formula & symmetry & case & functional & result & experiment \\
\hline
K2PbCl4 & C2/m & - & GGA-PBEsol & density 3.297 g/cm³; mean distance to the nearest neighbour 2.944 Å; lattice constant a 14.10 Å; lattice constant b 4.118 Å; lattice constant c 8.682 Å; β of the conventional cell 121.4 ° & - \\
GaSc5P6 & P4/mmm, No. 123 & - & r²SCAN & volume 18.7 Å³/atom & - \\
D88 Mn5Ge3 & - & (0001)-plane biaxial strain: +2.4% & LDA & density of states within about 0.4 eV of the Fermi level 0.976 states/eV per atom; spin polarisation near the Fermi level -1.26 %; largest spin moment on one atom 2.825 μB & Mn5Ge3 (P63/mcm): ordered moment 3.32 μB (for Mn, roughly, the larger of two Mn sites, at 5 K, by neutron diffraction, on a powder) \\
GePSe & C2/m, No. 12 & - & r²SCAN+D3(BJ) & volume 23.6 Å³/atom & - \\
ZrNi2Ge & P63/mmc & +2.4% biaxial strain in the (0001) plane, other dimensions held & SevenNet-0 (machine-learned potential) & energy relative to the unstrained cell 16.70 meV/atom; mean in-plane stress, positive in tension 7.349 GPa & - \\
Cd2Ba2AsSbF2 & P4mm, No. 99 & using the Ba2Zn2AsSbF2 cell parameters & r²SCAN & theoretical smallest direct gap 1.098 eV & - \\
FeMnSe2 & P-4m2, No. 115 & - & PBEsol+SOC & net moment 0.88 μB/atom & - \\
Zn2RaP2 & P-3m1, No. 164 & - & TM & theoretical band gap 0.53 eV & - \\
Tl2AsBi & I-42d & +2.4% biaxial strain in the (110) plane & r²SCAN & lattice constant a 6.624 Å; lattice constant c 13.37 Å; density 7.849 g/cm³; mean distance to the nearest neighbour 2.815 Å; shortest distance from Bi to its first shell of neighbours 2.983 Å; longest distance from Bi to its first shell of neighbours 3.020 Å & - \\
Co6RhAg3 & P3m1, No. 156 & - & HSEsol & net moment 1.27 μB/atom & - \\
TlSe-type In0.5Ga0.5Se & I4/mcm, No. 140 & initialized in the P4/ncc phase & HSE03 & density of states within about 0.4 eV of the Fermi level 0.118 states/eV per atom & - \\
In6Al3GaP10 & Pm & - & r²SCANh & theoretical band gap 1.99 eV & - \\
Li2Ni9Fe & P4/mmm, No. 123 & - & PET-OMat-S (machine-learned potential) & shear modulus (Hill average) 70.90 GPa; Young's modulus (Hill average) 183.7 GPa; elastic constant C11 201.6 GPa; elastic constant C12 122.1 GPa; elastic constant C13 128.1 GPa; elastic constant C33 188.0 GPa & - \\
Sn4GeSi3 & P3m1 & at 3 GPa & r²SCAN & lattice constant a 4.135 Å; lattice constant c 14.10 Å; density 5.026 g/cm³; mean distance to the nearest neighbour 2.523 Å; shortest distance from Sn to its first shell of neighbours 2.557 Å; longest distance from Sn to its first shell of neighbours 2.699 Å & - \\
C22H8S6 & P-1, No. 2 & - & PBEsol+D3(BJ) & volume 11.3 Å³/atom & volume 12.17 Å³/atom (298 K, diffraction) \\
AlAgS2 & P3m1, No. 156 & ε_[11-20] = +0.5%, uniaxial & WC & energy relative to the unstrained cell 0.151 meV/atom; uniaxial stress, positive in tension 0.514 GPa & - \\